DFT results

Nb (Im-3m), at 8 GPa / DFT-PBEsol / cell volume per atom 16.8 Å³/atom [measured: Nb (Im-3m) at ambient pressure: volume = 17.98 Å³/atom (diffraction)]